With vdW-DF, we obtain for monoclinic Li2MnO3 (biaxially strained by +1.5% in the (001) plane) a total magnetic moment per atom of 0.00 μB per atom.
With WC, we obtain for rock-salt GdN (under 4 GPa) a total magnetic moment per atom of 3.50 μB per atom. In the lab, GdN (Fm-3m) at ambient pressure shows a saturation moment per atom of 3.5 μB.
Calculations on Ba2Co2O5 (space group Ima2) with r2SCAN meta-GGA yield a total magnetic moment per atom of 0.06 μB per atom.
Calculations on Y2MoN2O2 (space group P-6m2, No. 187) with DFT (PBEsol) yield a total magnetic moment per atom of 0.11 μB per atom.
Calculations on alpha-Fe with r2SCAN meta-GGA yield a total magnetic moment per atom of 2.65 μB per atom. Experimentally, it has a saturation moment per atom of 2.2 μB (bcc).
Calculations on Fe2Co4PbSi (space group R-3m, No. 166) with DFT (PBE) yield a total magnetic moment per atom of 1.18 μB per atom.
Calculations on RuCo (space group Cmmm, No. 65) with r2SCAN meta-GGA yield a total magnetic moment per atom of 1.62 μB per atom.
With DFT (PBEsol), we obtain for PbRuO3 (space group Pm-3m, No. 221) a total magnetic moment per atom of 0.24 μB per atom.
Calculations on Li3Fe3TeO8 (space group R-3m) (-0.8% uniaxial strain along [0001]) with DFT (PBEsol) yield a total magnetic moment per atom of 0.87 μB per atom.
Calculations on MnFePtNi (space group Pmmm, No. 47) (biaxially strained by +2% in the (100) plane) with DFT (PBEsol) (remark: not the ground state) yield a total magnetic moment per atom of 1.44 μB per atom.
Calculations on Fe2IrNi2 (space group R-3m, No. 166) with DFT (PBEsol) (remark: not the ground state) yield a total magnetic moment per atom of 1.17 μB per atom.
Calculations on TiTaO4 (space group Cmmm, No. 65) with r2SCAN meta-GGA yield a total magnetic moment per atom of 0.14 μB per atom.
With DFT (PBEsol), we obtain for Nd2ZnVO6 (space group P4/mmm, No. 123) a total magnetic moment per atom of 0.69 μB per atom.
Calculations on Ni2SiO4 spinel (magnetic ordering: ferromagnetic) with B3LYP yield a total magnetic moment per atom of 0.57 μB per atom.
With PBE+U, we obtain for Mg3Gd8Co (space group P63mc, No. 186) a total magnetic moment per atom of 5.03 μB per atom.
With rSCAN, we obtain for a sheet of VSnS2Se2 (remark: doubtful) a total magnetic moment per atom of 0.16 μB per atom.
Calculations on Li2MnF6 (space group P-31c, No. 163) (magnetic ordering: ferromagnetic) with PBE+U yield a total magnetic moment per atom of 0.33 μB per atom.
With DFT (PBEsol), we obtain for Fe4Co3Pt (space group Cmmm, No. 65) a total magnetic moment per atom of 2.02 μB per atom.
Calculations on RuFeO3 (space group R3m, No. 160) with vdW-DF-C09 yield a total magnetic moment per atom of 0.00 μB per atom.
With DFT (PBE), we obtain for Mn4FeGe3 (space group P-31m, No. 162) a total magnetic moment per atom of 1.63 μB per atom. As measured, Mn0.8Fe0.2Ge0.6 (alloy, P63/mcm) has a saturation moment per atom of 1.312 μB (Sucksmith balance).
With DFT (PBEsol), we obtain for TiFeO3 (space group R3c, No. 161) (biaxially strained by +0.75% in the (0001) plane) a total magnetic moment per atom of 0.80 μB per atom.
With DFT-LDA, we obtain for spinel MgFe2O4 (remark: not the ground state) a total magnetic moment per atom of 1.38 μB per atom. Measurements on MgFe2O4 (Fd-3m) find a saturation moment per atom of 0.157 μB (spinel, 0 K).
With DFT (PBE), we obtain for Fe2AlB2 MAB phase (biaxially strained by +1.6% in the (001) plane) a total magnetic moment per atom of 0.51 μB per atom. As measured, unstrained Fe2AlB2 (orthorhombic Fe2AlB2 type, Cmmm) has a saturation moment per atom of 0.5 μB (powder, SQUID magnetometry).
Calculations on Eu3Pd6Ge2 (space group Im-3m, No. 229) with PBE+U yield a total magnetic moment per atom of 1.96 μB per atom.